At the rSCAN level, YP<sub>2</sub> in No. 191 shows an electronic density of states near the Fermi level (within about 0.2 eV) of 0.364 states/eV per atom and an avg. Fermi velocity v<sub>F</sub> of 10.26 10⁵ m/s.
At the HSE06@PBE level, barium antimonate (BaSb<sub>2</sub>O<sub>6</sub>) in No. 162 (ε<sub>biax</sub> = -3.6% in the (11-20) plane) shows a calculated E<sub>g</sub> of 4.71 eV.
At the DFT-PBE level, wurtzite GaN in P63mc shows a mean atomic volume of 11.8 Å3/atom. As measured, GaN (P63mc) has a volume of 11.52 Å³/atom (diffraction).
At the rVV10 level, NbW<sub>3</sub>Se<sub>8</sub> in No. 187 (ε<sub>biax</sub> = +2% in the (0001) plane) shows a mean atomic volume of 22.4 Å3/atom.